Calculated properties

We ran PET-MAD-S 1.6 (machine-learned potential) on CsPbBr3 in Cmcm (+2.4% biaxial strain in the (010) plane) and found that its volume is 39.1 Å³/atom. Measurements on unstrained CsPbBr3 (Pnma) find a volume of 39.66 Å³/atom (293 K, diffraction).
When Ti4WCo3 in P4/mmm is calculated with GGA-PBEsol, the volume is 13.4 Å³/atom.
We ran BEEF-vdW on B19 TiPd in Pmma (+2.4% biaxial strain in the (100) plane) and found that its lowest optical phonon at the zone centre (negative if imaginary) is 63.12 cm⁻¹.
When AgCrHf in #129 (lattice fixed to that of HfNbAg) is calculated with GGA-PBEsol, the lowest optical phonon at the zone centre (negative if imaginary) is -36.70 cm⁻¹.
We ran HSE on VNbCN in #187 (remark: doubtful: it includes the strain energy of another functional's geometry) and found that its formation energy is -0.67 eV/atom.
We ran r²SCAN on AlScCu2Se4 in #121 and found that its hole mass (harmonic mean over directions) is 1.029 m_e.
We ran GGA-PBEsol on SnAu4Lu in #191 and found that its bulk modulus is 112 GPa.
We ran r²SCAN on LaTiNiAs2 in I-4m2 and found that its density of states within about 0.2 eV of the Fermi level is 0.955 states/eV per atom.
We ran r2SCAN+rVV10 on GeSb2Se4 in #166 (-2.25% strain applied along the [0001] axis) and found that its lattice constant a is 4.026 Å, its lattice constant c is 37.90 Å, its density is 5.919 g/cm³, its mean distance to the nearest neighbour is 2.793 Å, its shortest distance from Se to its first shell of neighbours is 2.784 Å and its longest distance from Se to its first shell of neighbours is 2.989 Å.
When TiTa2N3 in #8 is calculated with PET-OMAD-S (machine-learned potential), the lowest optical phonon at the zone centre (negative if imaginary) is 156.2 cm⁻¹.
We ran optB88-vdW on CuHfGe in #186 (lattice fixed to that of HfCuSn) and found that its density of states within about 0.2 eV of the Fermi level is 0.374 states/eV per atom.
When Al3AsSb2 in #164 is calculated with r²SCAN, the density of states within about 0.2 eV of the Fermi level is 0.377 states/eV per atom.
We ran HSE on Cd4RbP2As in #123 and found that its calculated band gap is 0.90 eV.
When OsTaLiGe in #216 (lattice fixed to that of LiTaOsSi) is calculated with HSE, the calculated smallest direct gap is 2.316 eV.
When AlAcTe2 in #11 is calculated with PET-OMat-S (machine-learned potential), the volume is 31.6 Å³/atom.
We ran GGA-PBEsol on ordered SrPb2Sb1.5As0.5 in #8 and found that its shear modulus (Hill average) is 19.83 GPa, its Young's modulus (Hill average) is 49.86 GPa, its Poisson's ratio (Hill average) is 0.257, its longitudinal speed of sound in a polycrystal is 2.874 km/s, its transverse speed of sound in a polycrystal is 1.644 km/s and its elastic Debye temperature is 170.1 K.